At the r2SCAN+rVV10 level, CsMgZnCl₅ (C2/c) shows a volume of 27 Å³/atom. According to r2SCAN, TlAlCr₂O₈ (C2/m) has a volume of 15 Å³/atom. At the r2SCAN level, Na₂TlYF₈ (Pmmm) shows a volume of 13 Å³/atom. According to r2SCAN+rVV10, Mg₃GeI₈ (R3̄m) has a volume of 35 Å³/atom. At the r2SCAN level, CaLaAgSi₃ (Fmmm) shows a volume of 22 Å³/atom. At the r2SCAN level, Ag2ZnF8 (P21/c) shows a volume of 13 Å³/atom. At the r2SCAN+rVV10 level, Na₂HgSnTe₄ (C2) shows a volume of 37 Å³/atom. According to r2SCAN+rVV10, Rb2HgZn2Br6 (P-1) has a volume of 34 Å³/atom. According to r2SCAN, MgNiPt₂ (P4/mmm) has a volume of 14 Å³/atom. At the r2SCAN level, Zr₆Co₂Al (Immm) shows a volume of 20 Å³/atom. According to r2SCAN+rVV10, BaMgSe₂ (Pnma) has a volume of 28 Å³/atom. According to r2SCAN+rVV10, Cd(CH4N2S)2(SCN)2 (P-1) has a volume of 13 Å³/atom. Experiment gives it a volume of 13.10 Å³/atom (293 K, diffraction). At the r2SCAN level, SrAg₃In₄ (P4/mmm) shows a volume of 25 Å³/atom. According to r2SCAN, MgRhIrZn (F4̄3m) has a volume of 14 Å³/atom. At the r2SCAN level, Mn2Fe7 (P-3m1) shows a volume of 13 Å³/atom. At the r2SCAN level, SrPdIn₂Ge (I4mm) shows a volume of 24 Å³/atom. At the r2SCAN+rVV10 level, NaLi₂BiBr₆ (R3) shows a volume of 27 Å³/atom. According to r2SCAN+rVV10, Rb₃Ce₃YS₈ (R3̄m) has a volume of 30 Å³/atom. At the r2SCAN level, AuRhSnS3 (Cmcm) shows a volume of 20 Å³/atom. According to r2SCAN, Sr3MgAu3 (C2/m) has a volume of 28 Å³/atom. According to r2SCAN, ordered LiCd₀.₅Zn₀.₅P (R3m) has a volume of 17 Å³/atom. According to r2SCAN, SrGe₂ (R3̄m) has a volume of 27 Å³/atom. When SrGe2 (P-3m1) is measured, the volume is 25.11 Å³/atom (diffraction). According to r2SCAN, Rb2Hg(HF2)F4 (C2/m) has a volume of 16 Å³/atom. At the r2SCAN level, ε-Cu₃Sb (Pmmn) shows a volume of 15 Å³/atom.